| Crystal | Symmetry | Case | Theory | Remark | Result | observed |
|---|---|---|---|---|---|---|
| wurtzite BeO | P63mc | neutral Be vacancy, under +2.4% of biaxial strain in the (0001) plane, 36-atom cell | r2SCAN | - | total spin magnetic moment of the cell 2 μ_B; largest atomic spin magnetic moment 0.369 μ_B | - |
| tetragonal intermetallic MoFePt₂(110) surface | P4/mmm, tetragonal | 3.8 Å thick | PBE | - | WF 4.53 eV | - |
| LaCu2Si2 | I4/mmm | Co substituting for Cu, 1 in 10 | MACE-MPA-0 (machine-learned potential) | - | energy of substitution -0.14 eV | - |
| monoclinic Mg₄Zn₃HgSe₂Te₆ | Cm, monoclinic | - | PBE | - | average distance from Hg to its 4 nearest neighbors 2.827 Å; average distance from Zn to its 4 nearest neighbors 2.654 Å | - |
| monoclinic Pb₂CdHg₃Se₂Te₄ | Cm, monoclinic | - | PBEsol | - | V/N 32.4 Å³ per atom | - |
| trigonal GeSi₁₄C | P3m1, trigonal | - | GFN1-xTB (tight binding) | - | density of states N(E) averaged over approximately EF ± 0.4 eV 0.092 states/eV per atom | - |
| monoclinic SnGeCSi₅ | Cm, monoclinic | - | MACE-MPA-0 (machine-learned potential) | doubtful: it relaxed to a cell whose proportions differ from the given one's by over 8% | transverse elastic wave velocity in the polycrystal 2.693 km s⁻¹; θD^el 334.8 K | - |
| cubic aluminum antimonide(110) surface | F4̄3m, cubic | 13.2 Å thick | PBE | - | electron affinity 4.10 eV | electron affinity 3.6 eV ((110) face, photoelectric threshold minus the band gap) |
| yttrium scandium indium nitride YScInN₃ | - | (010)-oriented slab, around 7 Å in thickness, indices relative to the ordered structure's axes, outermost Y exchanged for Bi | LDA | - | electron affinity 3.45 eV | - |
| TaWMo | P3m1 | (11-20) surface, 9.1 Å film | rev-vdW-DF2 | doubtful: it includes the strain energy of another functional's geometry | specific surface energy 3.25 J m-2 | - |
| orthorhombic Pb₂TeSe(110) surface | Pmc2₁, orthorhombic | 16.1 Å thick | LDA | - | ionisation energy 4.80 eV | - |
| AlB2-type scandium diboride(112̄0) surface | - | 7.8 Å thick | PBEsol | - | specific surface energy 3.27 J m-2 | - |
| cubic BAs | F-43m | (110) surface, 10.1 Å film | PBE | - | electron affinity 4.75 eV | - |
| tetragonal scandium indium nitride ScInN₂ | P4/mmm, tetragonal | selenium-on-nitrogen substitution (next to 2 In and 4 Sc), 1 out of 16 | PBEsol | - | computed occupied-unoccupied gap 0.000 eV | - |
| baddeleyite-type hafnia(001) surface | - | 7.8 Å thick | optB88-vdW | - | electron affinity 3.38 eV | HfO2 (phase not stated): electron affinity 2.7 eV |
| rhombohedral indium gallium sulfide InGa₃S₆ | R3, rhombohedral | neutral indium-on-gallium antisite defect (site 3 of 3), relative to the pure elements, supercell of 30 atoms | PET-OMat-S (machine-learned potential) | - | defect formation enthalpy ΔHf 0.07 eV | - |
| monoclinic BiSbSTe₂ | C2/m, monoclinic | free-standing 2D crystal, 2-layer | PBE+D3(BJ) | - | electron affinity 4.38 eV | - |
| cubic intermetallic Li₂PdIn(110) surface | F4̄3m, cubic | 8.9 Å thick | CHGNet 0.3.0 (machine-learned potential) | - | specific surface energy 0.41 J m-2 | - |
| GeSSe | - | iodine-on-selenium substitution in a sheet, 1 out of 12 | LDA | doubtful | WF 6.00 eV | - |
| alpha-lithium aluminum oxide(112̄0) surface | R3̄m, rhombohedral | 7.0 Å thick | PBEsol | - | mean nearest-neighbour distance 1.869 Å; distance between the top and bottom atomic planes of the slab 5.618 Å; shortest interatomic distance 1.767 Å | - |
| zinc blende SiGe(110) surface | - | H-terminated 15.9 Å slab | HSE06@PBE | - | computed minimum direct energy gap 1.516 eV | - |
| HfZrTiS6 | R3 | - | r2SCAN+D3(BJ) | - | computed E_gap 0.80 eV | - |
| trigonal scandium gallium aluminum nitride ScGa₂AlN₄ | P3m1, trigonal | - | PBEsol | - | V/N 11.8 Å³ per atom | - |
| Ta4C5 | I4/m | (001) surface, 4.4 Å film | PBE | - | WF 4.35 eV | - |
| cubic magnesia | Fm3̄m, cubic | - | PBE | - | unit-cell edge length a 4.254 Å; crystallographic density Dx 3.478 g/cm^3; mean nearest-neighbour distance 2.127 Å; shortest interatomic distance 2.127 Å | a = 4.212 Å (rocksalt, quoted experiment), density 3.58 g/cm³ (Irtran 5) |
| B2 NiAl | Pm-3m | (110) surface, 6.1 Å film | PBEsol | - | specific surface energy 1.80 J m-2 | - |
| rhombohedral GeSi₃ | R3, rhombohedral | neutral silicon vacancy (site 3 of 5), calculated in a cell of 24 atoms | PBEsol | doubtful: the moment doesn't fit the electron count, so bands are partly filled on this k-mesh | total spin magnetic moment of the cell 0.689 μ_B; largest atomic spin magnetic moment 0.112 μ_B | - |
| hexagonal Ge₃Si₃N₈ | P6̄, hexagonal | aluminum-on-germanium substitution, dopant: Al, 16.7% | PBEsol0 | doubtful | computed width of the largest electronic gap close to EF 3.834 eV; total spin magnetic moment of the cell 0.500 μ_B; largest atomic spin magnetic moment 0.238 μ_B | - |
| monoclinic mercury phosphide HgP₄(010) surface | P2₁/c, monoclinic | 7.8 Å thick | PBEsol | - | ionisation energy 4.85 eV | - |
| orthorhombic cadmium mercury zinc selenide CdHgZnSe₃ | Imm2, orthorhombic | neutral mercury vacancy, relative to the pure elements, supercell of 30 atoms | PBEsol | - | defect formation enthalpy ΔHf 2.20 eV | - |
| B3 magnesium telluride | - | neutral copper in an interstitial position, calculated in a cell of 32 atoms | LAK | - | largest atomic spin magnetic moment 0.160 μ_B | - |
| rhombohedral intermetallic MnCo₃ | R3̄m, rhombohedral | - | MEAM (force field) | - | V/N 11.2 Å³ per atom | - |